Crystal, Space group, System, Theory, Remark, Highest phonon wavenumber at q = 0 (without LO–TO splitting) [cm^-1], measured
Al5NP4, R3m, -, DFT (PBEsol), without LO-TO splitting, 684, -
CdLu3N, Pm-3m, -, MACE-MPA-0 (machine-learned potential), without LO-TO splitting, 324, -
ordered ZnSe0.125Te0.875, P3m1, "(10-10) biaxial strain, ε∥ = -3%, ε⊥ = 0", PET-OMAD-S (machine-learned potential), without LO-TO splitting, 238, -
Al3GaN3P, Amm2, at 6 GPa, DFT (PBEsol), without LO-TO splitting, 635, -
rhombohedral Sb2Te3, R-3m, sheared by +1.2% between the [11-20] and [0001] axes, r²SCAN+D3(BJ), without LO-TO splitting, 174, "unstrained Sb2Te3 (rhombohedral layered tetradymite type, R-3m): highest zone-centre phonon 165.3 cm⁻¹ (single crystal, 300 K, Raman spectroscopy)"
AlO3Y perovskite, -, -, DFT (PBEsol), without LO-TO splitting, 716, -
HfIr2Sc2, P-3m1, -, DFT (PBEsol), without LO-TO splitting, 257, -
Ni2PdSn4, R-3m, at 8 GPa, MACE-MPA-0 (machine-learned potential), without LO-TO splitting, 228, -
AgCdCuS3SeSn, P1, "(010) biaxial strain, ε∥ = +3%, ε⊥ = 0", r2SCAN meta-GGA, without LO-TO splitting, 291, -
Sr6AlFeO2, Fm-3m, -1% uniaxial strain along [111], DFT (PBEsol), without LO-TO splitting, 305, -
As3Au4PSr4, Imm2, "biaxial ε∥ = -1.5%, (001) plane", HSE06 hybrid DFT, without LO-TO splitting, 305, -
Al4HgSSb4, R3m, -, r2SCAN meta-GGA, without LO-TO splitting, 446, -
GaRh2Zn, Fm-3m, -, N12, without LO-TO splitting, 211, -
B27-BTi, -, -, PET-OMat-S (machine-learned potential), without LO-TO splitting, 767, -
W2Se3Te, P3m1, -1.5% biaxial strain in the (0001) plane, rVV10, without LO-TO splitting, 288, -
CdPb2S4Sn, R3m, -, r2SCAN meta-GGA, without LO-TO splitting, 244, -
Cl4FeLi, I-4, -, HSE06 hybrid DFT, doubtful: it relaxed to a cell whose proportions differ from the given one's by over 8%; without LO-TO splitting, 375, -
Al2SSe2, C2/m, -, DFT (PBEsol), without LO-TO splitting, 431, -
SSc2Se2, Immm, -, DFT (PBEsol), without LO-TO splitting, 294, -
1T-TiS2, P-3m1, -2% uniaxial strain along [11-20], rVV10, without LO-TO splitting, 355, -
Cu2HgSe4Si, I-42m, "biaxial ε∥ = -1.5%, (001) plane", HSE06 hybrid DFT, without LO-TO splitting, 431, -
FrGaO2, I-42d, "biaxial ε∥ = -2.4%, (001) plane", r²SCAN+D3(BJ)-ATM, without LO-TO splitting, 846, -
CGa2S, I-42d, "biaxial ε∥ = -1.2%, (100) plane", DFT (PBEsol), without LO-TO splitting, 704, -
AsRhTe, Pca21, -, PET-MAD-S 1.6 (machine-learned potential), without LO-TO splitting, 255, -
Ge2Ni3Sn, P6/mmm, -, DFT (PBEsol), without LO-TO splitting, 292, -
F6K2Sn, P-31m, -, DFT (PBEsol), without LO-TO splitting, 546, -
Cd3Sn, Pm-3m, -, PET-OMat-S (machine-learned potential), without LO-TO splitting, 106, -
ZrAl3-type Pd3In, I4/mmm, "+2% uniaxial strain along [001], other dimensions held", HSE06 hybrid DFT, without LO-TO splitting, 189, -
Ca2GaNiPt, Imm2, at 3 GPa, DFT (PBEsol), without LO-TO splitting, 246, -
Ba4Hf3O10, I4/mmm, sheared by +0.75% between the [100] and [001] axes, DFT (PBEsol), without LO-TO splitting, 709, -
As3GaIn3Sb, Pm, uniaxial strain ∥ [001]: -0.75%, r2SCAN meta-GGA, without LO-TO splitting, 224, -
Fe5Li, P4/mmm, -, DFT (PBEsol), doubtful; without LO-TO splitting, 405, -